Calculated properties

Calculations on C6Br6 [P21/c] with HSE06+D3 yield a mean distance from the Br site to its first shell of neighbours of 1.870 Å.
Calculations on Rh7Cd [Fm-3m] with r2SCAN yield a density of states within about 0.2 eV of the Fermi level of 1.153 states/eV per atom, a shear modulus (Hill average) of 123.7 GPa, a Young's modulus (Hill average) of 317.7 GPa, an elastic constant C11 of 359.6 GPa, an elastic constant C12 of 188.2 GPa and an elastic constant C44 of 158.1 GPa.
Calculations on AgNi2Pb [Fm-3m, No. 225] with r2SCAN yield a calculated band gap of 0.00 eV.
Calculations on Co2ReSi [Fm-3m, No. 225] with SevenNet-0 (machine-learned potential) (remark: without LO-TO splitting) yield a highest zone-center phonon frequency of 239 cm⁻¹.
With PBEsol, we obtain for Ag4AlCu3 [I4/mmm, No. 139] (ε_[001] = +2.4%, uniaxial) a volume of 14.5 Å³ per atom.
With HSE06, we obtain for Nb2NiV [Ama2, No. 40] a calculated band gap of 0.00 eV.
Calculations on GaPt2Sc [Cmcm, No. 63] with PBEsol yield a lowest optical phonon at the zone centre (negative if imaginary) of 64.86 cm⁻¹.
With vdW-DF-cx, we obtain for CH3Cl3Sn [Pnma, No. 62] (under 2 GPa) a calculated smallest direct gap of 3.767 eV.
With MACE-MPA-0 (machine-learned potential), we obtain for Co3Ni2Pd3Pt2 [P4mm, No. 99] a shear modulus (Hill average) of 85.49 GPa, a Young's modulus (Hill average) of 223.7 GPa, an elastic constant C11 of 327.3 GPa, an elastic constant C12 of 95.32 GPa, an elastic constant C13 of 161.5 GPa and an elastic constant C33 of 257.8 GPa.
Calculations on GePt7 [Fm-3m, No. 225] (ε_[110] = +1%, uniaxial) with GFN1-xTB (tight binding) yield a volume of 16.4 Å³ per atom.
Calculations on CSiTa2 [P6_3/mmc, No. 194] with RPA@r²SCAN yield a formation energy of -0.58 eV per atom.
With rVV10, we obtain for carbon disulfide [P4_2/mnm, No. 136] (remark: without LO-TO splitting) a highest zone-center phonon frequency of 1478 cm⁻¹. Experimentally, CS2 (Cmce) has a highest zone-centre phonon of 1530 cm⁻¹ (ATR infrared).
Calculations on MgO8S2Sr [R-3, No. 148] with SevenNet-l3i5 (machine-learned potential) yield an elastic constant C44 of 31.47 GPa, a Poisson's ratio (Hill average) of 0.246, a longitudinal speed of sound in a polycrystal of 5.250 km/s, a transverse speed of sound in a polycrystal of 3.045 km/s and an elastic Debye temperature of 436.0 K.
Calculations on titanium oxyfluoride [C2/c, No. 15] with AM05 yield a volume of 12.8 Å³ per atom.
Calculations on Mg2Cu [Fm-3m] with LDA (remark: without LO-TO splitting) yield a highest zone-center phonon frequency of 241 cm⁻¹.
With r²SCAN+rVV10, we obtain for Ir3Mo2Ni3 [P-6m2, No. 187] (remark: doubtful: it includes the strain energy of another functional's geometry) a formation energy of -0.20 eV per atom.
With r2SCAN, we obtain for ClLaO4Sb2 [P4/mmm, No. 123] a volume of 16.6 Å³ per atom.
Calculations on Ag3Ga2Se6Y [I-4, No. 82] with r2SCAN yield a hole mass (harmonic mean over directions) of 1.652 m_e.
Calculations on C2H18CdN2O12S2 [P-1] (at 1 GPa) with G0W0+BSE yield a binding energy of the lowest direct exciton of 1.467 eV and a refractive index at 589 nm with excitons of 1.579.
With PET-OMat-S (machine-learned potential), we obtain for Cu5Ge [R32, No. 155] (ε_[11-20] = -0.75%, uniaxial) an energy relative to the unstrained cell of 0.234 meV/atom and a uniaxial stress, positive in tension of -0.759 GPa.
With r²SCAN+D3(BJ), we obtain for C11H7N [P21] (+1.5% biaxial strain in the (001) plane) a volume of 10.1 Å³ per atom. Experiment gives unstrained C11H7N (P21) a volume of 10.20 Å³/atom (100 K, diffraction).
With PET-OMAD-S (machine-learned potential), we obtain for Pb5SSe2Te2 [Imm2, No. 44] (ε_[010] = +1.5%, uniaxial) a volume of 30.3 Å³ per atom.
Calculations on lead tetrabromide [C2/c, No. 15] (under 8 GPa) with GW (G0W0@HSE06) yield a calculated smallest direct gap of 2.320 eV.
Calculations on Ag2RbTe2Tl [Pmma, No. 51] (P2/m ordering, 50% unlike pairs) with HSE12 (remark: doubtful: it includes the strain energy of another functional's geometry) yield an energy relative to the P-3m1 order with 25% unlike pairs of 10.55 meV/atom.
Calculations on 2H-strontium nickelate with evGW@r²SCAN yield a calculated band gap of 4.01 eV.
With AM05, we obtain for magnesium hexafluorogermanate [P-31c, No. 163] (remark: doubtful) a hole mass (harmonic mean over directions) of 7.283 m_e.
With HSE06, we obtain for Ni12Si3Sn [P4/mmm, No. 123] a volume of 10.9 Å³ per atom.
With r2SCAN, we obtain for NaRuS2 [P-3m1, No. 164] an elastic Debye temperature of 356.0 K.
With GW (G0W0@HSE06), we obtain for germanium ditelluride [P4_12_12, No. 92] a calculated smallest direct gap of 1.890 eV.
With PBEsol, we obtain for AlGaRh8Sc4Zn2 [I4/mmm, No. 139] a formation energy of -0.91 eV per atom.
With PBEsol, we obtain for Ge4Ir3 [R-3m, No. 166] a volume of 16.5 Å³ per atom.
Calculations on C23H11F5Se2S2 [P-1, No. 2] with HSE06+D3(BJ) (remark: without LO-TO splitting) yield a highest zone-center phonon frequency of 3287 cm⁻¹.